Simulation summary

| formula | space group | case | experimental value | method | remark | calculated minimum direct band gap [eV] |
|---|---|---|---|---|---|---|
| HfTiGe2O8 | I-4m2, no. 119 | - | - | LDA | - | 2.855 |
| hexagonal boron nitride | - | biaxially strained by +2.4% in the (0001) plane | BN (hexagonal (h-BN), P63/mmc): smallest direct gap = 6.4 eV (film, 300 K, photocurrent spectroscopy) | non-SCC DFTB+LJ (tight binding) | - | 3.349 |
| MgCdNF | P3m1, no. 156 | biaxially strained by +3% in the (0001) plane | - | HSE06 | - | 0.332 |
| HfSiC2 | P6_3mc, no. 186 | - | - | HSE06@PBE | - | 1.794 |
| rutile germanium dioxide | - | relaxed from the rutile structure | band gap = 4.68 eV (rutile) | LDA | - | 1.728 |
| VNbO4 | P-421m | spins alternating (100) planes | - | r²SCAN | - | 0.416 |
| GaTaCl8 | P2 | on the lattice of InTaCl8 | - | PBEsol0 | - | 4.669 |
| WS2 (tungsten disulfide) | - | 2D sheet | - | rVV10 | - | 1.781 |
| potassium bismuth chloride K3BiCl6 | Fm-3m, no. 225 | - | - | LDA | - | 3.799 |
| ordered AgI0.5Br0.5 | P4/nmm, no. 129 | - | - | GFN1-xTB (tight binding) | - | 2.643 |
| HfSSe | P3m1, no. 156 | - | - | GW (G0W0@LDA) | - | 2.250 |
| tantalum vanadium oxide Ta3VO10 | Pm, no. 6 | biaxially strained by +1% in the (001) plane | - | PBE | - | 1.519 |
| Ta2O5 (tantalum pentoxide) | Cmmm, no. 65 | biaxially strained by +2.4% in the (010) plane, cell otherwise fixed | unstrained Ta2O5 (Amm2): band gap = 4.0 eV (powder, diffuse reflectance) | PBE0@PBE | - | 4.907 |
| ordered Sc0.5Al0.5N | R3m, no. 160 | - | - | PBE | - | 3.143 |
| barium lead hafnium oxide BaPbHf2O6 | P4/mmm, no. 123 | - | - | LDA | - | 3.369 |
| yttrium gallium aluminum nitride Y2GaAl3N6 | P3m1, no. 156 | lattice parameters set to Sc2GaAl3N6 values | - | HSE03 | - | 1.747 |
| SiO2 (silica) | C222_1, no. 20 | biaxially strained by -4.5% in the (100) plane, cell otherwise fixed | unstrained SiO2 (P42/mnm): optical gap = 8.75 eV (single crystal, 290 K, optical absorption threshold) | PBEsol+D3 | - | 5.754 |
| rutile titanium dioxide | - | - | smallest direct gap = 3.2 eV (rutile) | LDA | - | 1.796 |
| BaTiS3 (barium titanium sulfide) | Amm2, no. 38 | - | BaTiS3 (hexagonal room-temperature phase, P63cm): band gap = 0.3 eV (300 K, scanning tunnelling spectroscopy) | HSE03 | doubtful: the step to a band edge, which was taken from another method's bands, may not hold here | 0.988 |
| ordered CdSe0.25Te0.75 | P3m1, no. 156 | biaxially strained by +1% in the (0001) plane | - | HSE06@PBE | - | 1.037 |
| CdZn3Se3Te | Cm, no. 8 | uniaxial strain ∥ [010]: -3.6% | - | HSE06@PBE | - | 0.971 |
| barium aluminum zirconium oxide BaAl2ZrO6 | P4/mmm, no. 123 | - | - | MS2 | - | 2.417 |
| tetragonal strontium titanate | - | uniaxial strain ∥ [001]: +2% | unstrained SrTiO3 (perovskite, I4/mcm): band gap = 3.26 eV (single crystal, 3 K, optical absorption) | r²SCAN | - | 2.341 |
| In3GaAlP2As3 | Cm, no. 8 | - | - | HSE06@PBE | - | 1.123 |